Computed values

Task: estimate the rev-vdW-DF2 result for monoclinic PtTa$_2$S$_4$Se$_2$ in No. 12.
Answer: density of states within about 0.2 eV of the Fermi energy 0.154 states/eV per atom

Q: What does GGA-PBEsol give for ZrCu6Al in P4/mmm?
A: The bulk modulus B$_0$ is 145 GPa.

Q: What does r²SCAN give for C13H11Br2N2Sb in Cm?
A: The lowest q = 0 optical phonon frequency ν$_{opt}$ (minus sign if imaginary) is 40.58 1/cm, the ε$_∞$ (isotropic average) is 3.227 and the static refractive index n(0) averaged over directions is 1.796.

Q: What does GGA-PBEsol give for triclinic Cu$_4$P$_3$S$_4$ in No. 2 (-2.4% biaxial (001) strain at constant perpendicular cell length)?
A: The calculated minimum direct energy gap is 1.087 eV.

Q: What does HSE give for K2UO4 in I4/mmm?
A: The calculated band gap E$_g$ is 3.98 eV.

Task: estimate the r²SCAN result for WPtNi4Si6 in P4mm.
Answer: E$_f$ -0.35 eV per atom

Task: estimate the HSE12s result for Mg3Pb3Se2Te4 in P3m1.
Answer: calculated minimum direct energy gap 1.228 eV

Q: What does r²SCAN give for CrPt12Zn3 in P4/mmm?
A: The unit-cell edge length a is 3.895 angstrom, the unit-cell edge length c is 15.57 angstrom, the ρ is 18.20 g/cm³, the average nearest-neighbour interatomic distance is 2.741 angstrom, the shortest Zn–X distance (X in the first shell) is 2.736 angstrom and the d$_{max}$ from Zn to its first coordination shell is 2.784 angstrom.

Q: What does SevenNet-0+D3(BJ) (machine-learned potential) give for orthorhombic carbon tetrafluoride (CF$_4$) in No. 36?
A: The volume is 14.0 A^3/atom.
When CF4 (C2/c) is measured, the volume is 13.28 Å³/atom (diffraction).

Task: estimate the CHGNet 0.3.0 (machine-learned potential) result for tetragonal Gd$_2$WO$_6$ in No. 121.
Answer: lowest q = 0 optical phonon frequency ν$_{opt}$ (minus sign if imaginary) 48.44 1/cm

Task: estimate the r2SCAN+D3(BJ) result for triclinic C$_{28}$H$_{26}$N$_4$S$_4$ in No. 2 (pressure: 1.5 GPa).
Answer: volume 9.2 A^3/atom
As measured, C28H26N4S4 (P-1) at ambient pressure has a volume of 10.55 Å³/atom (133 K, diffraction).

Task: estimate the GGA-PBEsol result for cubic scandium bismuthide (ScBi) in No. 198.
Answer: density of states within about 0.2 eV of the Fermi energy 0.746 states/eV per atom, G$_{VRH}$ 33.30 GPa, Young's modulus E in the Hill approximation 85.82 GPa, elastic stiffness coefficient c$_{11}$ 128.4 GPa, elastic stiffness coefficient c$_{12}$ 37.34 GPa and elastic stiffness coefficient c$_{44}$ 26.95 GPa

Task: estimate the WC result for tetragonal In$_5$AlP$_2$As$_4$ in No. 99 (+2% axial strain along [110] at fixed cross-section).
Answer: density of states within about 0.4 eV of the Fermi energy 0.465 states/eV per atom

Q: What does PBEsol+D3 give for triclinic C$_9$H$_5$N in No. 2 (pressure: 1.5 GPa)?
A: The calculated minimum direct energy gap is 2.496 eV.

Q: What does r²SCAN give for orthorhombic Pt$_2$Ag$_5$Au$_5$ in No. 47 (+2% [010] uniaxial strain)?
A: The volume is 17.1 A^3/atom.

Task: estimate the r²SCAN result for orthorhombic Cs$_2$Ag$_2$NiPdSe$_4$ in No. 25.
Answer: E$_f$ -0.43 eV per atom

Q: What does MVS give for tetragonal RuCoCuAl in No. 99?
A: The density of states within about 0.2 eV of the Fermi energy is 0.846 states/eV per atom, the average electron speed at the Fermi level is 3.172 10⁵ m/s, the near-E$_F$ spin polarization is -69.50 % and the max. atomic spin moment m$_s$ is 1.467 μB.

Task: estimate the GGA-PBEsol result for orthorhombic LaNi$_2$In in No. 51.
Answer: density of states within about 0.2 eV of the Fermi energy 0.551 states/eV per atom

Task: estimate the HSE result for tetragonal PdCuSn$_4$ in No. 123 (+1.5% [001] uniaxial strain).
Answer: density of states within about 0.2 eV of the Fermi energy 0.335 states/eV per atom, strain energy E$_s$ 1.472 meV atom⁻¹ and tension-positive uniaxial stress 1.384 GPa

Q: What does r²SCAN give for Zr3CrAl3Si2 in P-62m?
A: The elastic stiffness coefficient c$_{13}$ is 88.03 GPa, the elastic stiffness coefficient c$_{33}$ is 214.6 GPa, the elastic stiffness coefficient c$_{44}$ is 101.9 GPa, the max. atomic spin moment m$_s$ is 2.474 μB, the Hill-averaged Poisson ratio is 0.248 and the polycrystalline longitudinal sound velocity is 6.814 km s⁻¹.

Task: estimate the HSE result for 2H-barium nickelate in No. 194.
Answer: volume 13.2 A^3/atom
As measured, it has a volume of 13.20 Å³/atom (diffraction).

Task: estimate the PET-OMAD-S (machine-learned potential) result for cubic Y$_4$Ir$_7$Pb$_6$ in No. 229 (fixed Y$_4$Ir$_7$Ge$_6$ cell).
Answer: bulk modulus B$_0$ 320 GPa

Q: What does MACE-MPA-0 (machine-learned potential) give for trigonal AgCu$_4$In$_3$ in No. 156?
A: The elastic stiffness coefficient c$_{11}$ is 71.09 GPa, the elastic stiffness coefficient c$_{12}$ is 62.40 GPa, the elastic stiffness coefficient c$_{13}$ is 62.92 GPa, the elastic stiffness coefficient c$_{33}$ is 102.6 GPa and the elastic stiffness coefficient c$_{44}$ is -33.42 GPa.

Q: What does GGA-PBEsol give for trigonal AcRuCoO$_6$ in No. 162?
A: The max. atomic spin moment m$_s$ is 0.753 μB.

Task: estimate the revTPSS result for tetragonal MgScAl$_6$ in No. 123 (-0.5% (001) biaxial strain).
Answer: calculated band gap E$_g$ 0.00 eV

Task: estimate the r²SCAN result for C40 vanadium disilicide (-1% [0001] uniaxial strain).
Answer: volume 12.4 A^3/atom
Experimentally, unstrained VSi2 (P6422) has a volume of 12.82 Å³/atom (diffraction).

Task: estimate the rVV10 result for monoclinic XeC$_2$O$_4$F$_2$ in No. 12 (-4.5% (100) biaxial strain).
Answer: average electron effective mass 2.53 m_e

Q: What does BEEF-vdW give for orthorhombic LaPdSn$_2$ in No. 63 (remark: doubtful: it includes the strain energy of another functional's geometry)?
A: The E$_f$ is -0.72 eV per atom.

Task: estimate the mBEEF result for eta-AuSn$_4$ in No. 68 (+3% [010] uniaxial strain).
Answer: density of states within about 0.2 eV of the Fermi energy 0.432 states/eV per atom

Task: estimate the PET-OMat-S (machine-learned potential) result for orthorhombic NiTe$_5$ in No. 65 (remark: without LO-TO splitting).
Answer: highest phonon wavenumber at q = 0 (without LO–TO splitting) 215 1/cm

Q: What does rev-vdW-DF2 give for trigonal VZrPt$_2$S$_8$ in No. 156?
A: The E$_f$ is -0.88 eV per atom.

Task: estimate the r²SCAN result for orthorhombic CsSnI$_2$Br in No. 47 (P21/m starting geometry).
Answer: ρ 4.390 g/cm³, average nearest-neighbour interatomic distance 3.268 angstrom, unit-cell edge length a 4.577 angstrom, b 5.756 angstrom, unit-cell edge length c 8.404 angstrom and shortest Sn nearest-neighbor distance 2.878 angstrom